DFT results

According to DFT (PBEsol), ScIn2GaN4 (#8) (at a pressure of 7.5 GPa) has a maximum distance from Sc to its first-shell neighbors of 2.102 Å and a relative volume variation of -4.502 %.
At the Stillinger-Weber (force field) level, Cd4SSe2Te (#156) ((0001) in-plane biaxial strain of +2%, no out-of-plane cell relaxation) shows a strain energy Es of 8.463 meV/atom and a half-trace of the in-plane stress tensor (compression negative) of 2.301 GPa.
According to DFT (PBEsol), La4YLuO9 (#8) has an electron band mass of 1.30 m0.
At the PBE+U level, SrEr2Fe2O7 (#139) shows a lattice constant a of 3.876 Å and a lattice constant c of 19.75 Å.
At the LAK level, IrPtGeSi (#31) (remark: doubtful: it includes the strain energy of another functional's geometry) shows a ΔHf of -0.55 eV per atom.
At the WC level, BaCd2Sb2 (#164) (remark: doubtful) shows an average DOS within approximately ±0.2 eV of the Fermi level of 0.047 states/eV per atom.
According to DFT (PBEsol), cubic perovskite BZO (uniaxially strained by -2.4% along [001]) has a calculated E_gap of 3.03 eV. When unstrained BaZrO3 (Pm-3m) is measured, the band gap is 4.93 eV (powder, diffuse reflectance).
According to PBE+U, CsNaMnO2 (#66) has a volume of 18.2 A^3/atom.
At the PBE+D3(BJ) level, Hf3Zr2S10 (#164) shows a lowest ω_opt(Γ) (< 0 if imaginary) of 16.09 cm-1.
At the DFT-LDA level, Sn3V2S2Se8 (P3m1) (remark: doubtful: it includes the strain energy of another functional's geometry) shows a ΔHf of -0.43 eV per atom.
According to MEAM (force field), PtCu (#99) (uniaxially strained by -1.5% along [100]) has a volume of 13.5 A^3/atom.
At the DFT (PBEsol) level, Pb2TiSnO6 (#99) shows a volume of 13.0 A^3/atom.
At the HSE06@PBE level, HfZr3O8 (#121) shows a calculated lowest direct band-gap energy E_dir of 6.220 eV.
At the WC level, 2H-WTe2 (P63/mmc) shows a calculated lowest direct band-gap energy E_dir of 1.004 eV.
At the GLLB-SC level, W2SSe3 (C2/m) shows a calculated lowest direct band-gap energy E_dir of 1.819 eV.
According to MACE-MPA-0 (machine-learned potential), Fe3Ir3AsP2 (#6) has a volume of 13.3 A^3/atom.
According to DFT (PBE), TaWS2Se2 (#156) has an average DOS within approximately ±0.2 eV of the Fermi level of 0.420 states/eV per atom.
According to r2SCAN meta-GGA, ScBiO3 (R32) has a hole effective mass (harmonic mean over directions) of 0.770 m0.
According to rSCAN, PtNiSi (#194) (remark: doubtful: it includes the strain energy of another functional's geometry) has a ΔHf of -0.41 eV per atom.
At the rSCAN level, AgCuN (#187) shows a calculated E_gap of 0.00 eV.
According to PBE+SOC, tantalum disilicide (#139) has a volume of 14.7 A^3/atom. Measurements on TaSi2 (P6422) find a volume of 14.47 Å³/atom (diffraction).
At the DFT (PBEsol) level, Li2MnV3O8 (#160) shows a ΔHf of -2.28 eV per atom.
According to LAK, a 2D form of carbon (remark: doubtful) has a workfunction of 4.21 eV.
According to AM05, TiSi2O6 (#21) (remark: doubtful: it includes the strain energy of another functional's geometry) has a ΔHf of -2.75 eV per atom.